Calculated properties

We ran HSE06@PBE on rhombohedral KNbO3 and found that its computed band gap E_g is 4.00 eV.
We ran WC on InGaAsSb (Pmm2) (+2.4% biaxial strain in the (100) plane) and found that its computed band gap E_g is 0.00 eV.
We ran DFT (PBEsol) on hexagonal Ta3AlC2 (P6_3/mmc, No. 194) (-1% uniaxial deformation along [0001]) and found that its computed band gap E_g is 0.00 eV.
We ran DFT (PBEsol) on rhombohedral Li4Ag2ZnGa (R3m, No. 160) and found that its computed band gap E_g is 0.00 eV.
We ran HSE06 hybrid DFT on cubic Sr2ZrTiO6 (Fm-3m, No. 225) and found that its computed band gap E_g is 4.01 eV.
When cubic ZrTe2 (Pa-3, No. 205) is calculated with DFT (PBE), the computed band gap E_g is 0.00 eV.
When unstrained SiO2 (quartz, P3121) is measured, the band gap is 9.0 eV (approximate). When monoclinic SiO2 (Cc, No. 9) (shear strain of +3.6% between the [100] and [010] directions) is calculated with HSE06@PBE, the computed band gap E_g is 7.43 eV.
We ran DFT-LDA on rhombohedral Pb7S4Se3 (R-3m, No. 166) (R-3m-type order, 14% pairs of dissimilar atoms) and found that its computed band gap E_g is 0.21 eV.
When a 2D slab of BN (+2.4% uniaxial strain along the shortest lattice vector, other dimensions fixed) is calculated with HSEsol, the computed band gap E_g is 5.80 eV.
We ran DFT (PBE) on NiAs-type FeO (+4.5% axial strain along [11-20] at fixed cross-section) and found that its computed band gap E_g is 0.00 eV.
We ran PBE0 on tetragonal NbOCl3 (P4_2/mnm, No. 136) ((001)-plane biaxial strain: -2.4%) and found that its computed band gap E_g is 4.34 eV.
When rhombohedral Cd3MgS3Se (R3m, No. 160) is calculated with DFT (PBEsol), the computed band gap E_g is 1.32 eV.
We ran LAK on orthorhombic MgCd2SnO4 (Amm2, No. 38) (+1% uniaxial deformation along [010]) and found that its computed band gap E_g is 0.93 eV.
When a sheet of CrSBr is calculated with HSE06 hybrid DFT, the computed band gap E_g is 1.75 eV.
Experimentally, InP (F-43m) has a band gap of 1.35 eV (sphalerite, at Γ). When zinc-blende InP (F-43m) is calculated with HSE06@PBE, the computed band gap E_g is 1.07 eV.
We ran DFT (PBEsol) on CuAu-ordered GaAlAs2 (P-4m2, No. 115) ((001)-plane biaxial strain: +1%) and found that its computed band gap E_g is 0.89 eV.
When trigonal CrTaNbC3 (P3m1, No. 156) is calculated with DFT-LDA, the computed band gap E_g is 0.00 eV.
We ran HSE06@PBE on a 2D slab of ZrS2 and found that its computed band gap E_g is 2.19 eV.
We ran HSE06@PBE on ZnGeO2 (C2/m) (at 3 GPa) and found that its computed band gap E_g is 2.50 eV.
When orthorhombic SrZrO3 (Pnma, No. 62) is calculated with MS2, the computed band gap E_g is 4.15 eV.
In the lab, CuInS1.5Se0.5 (alloy, I-42d) shows a band gap of 1.3 eV (film, spray pyrolysis). When monoclinic Cu2In2S3Se (C2, No. 5) ((001)-plane biaxial strain: -1.5%) is calculated with HSE06 hybrid DFT, the computed band gap E_g is 0.74 eV.
When CdZnW2O8 (P2) (-3% biaxial strain in the (001) plane, other dimensions held) is calculated with PBE0@PBE, the computed band gap E_g is 5.38 eV.
When hexagonal WZrN2 (P6_3/mmc, No. 194) is calculated with DFT-LDA, the computed band gap E_g is 0.00 eV.
Experimentally, unstrained MgO (rock salt, Fm-3m) has a band gap of 7.83 eV. When MgO (-2.4% axial strain along [111] at fixed cross-section) is calculated with PBE0@PBE, the computed band gap E_g is 7.72 eV.
We ran HSE06 hybrid DFT on orthorhombic Sn2HfTiO6 (Amm2, No. 38) and found that its computed band gap E_g is 2.97 eV.
When orthorhombic PNbO4 (Cmmm, No. 65) is calculated with DFT (PBEsol), the computed band gap E_g is 0.00 eV.
When rhombohedral ScGaAl2O6 (R3, No. 146) is calculated with DFT (PBE), the computed band gap E_g is 4.42 eV.
Experimentally, In0.5Ga0.5N (alloy, wurtzite, P63mc) has a band gap of 1.75 eV (film, 295 K, optical absorption). When trigonal InGaN2 (P3m1, No. 156) ((0001)-plane biaxial strain: +1.5%) is calculated with DFT (PBE), the computed band gap E_g is 0.46 eV.
In experiments on unstrained Ta5Si3 (hexagonal, P63/mcm), the band gap is 0 eV (metallic, no gap). We ran PW91 on gamma-Ta5Si3 (+2% biaxial strain parallel to (0001), zero out-of-plane strain) and found that its computed band gap E_g is 0.00 eV.
When tetragonal HfZrSi2S8 (I-4m2, No. 119) is calculated with PBE0, the computed band gap E_g is 3.30 eV.
We ran HSE06 hybrid DFT on tetragonal Mg2ZnO3 (I4/mmm, No. 139) (+1.5% biaxial strain parallel to (001), zero out-of-plane strain) and found that its computed band gap E_g is 4.12 eV.
We ran HSE06@PBE on tetragonal HfZrGe2O8 (I-4, No. 82) and found that its computed band gap E_g is 5.89 eV.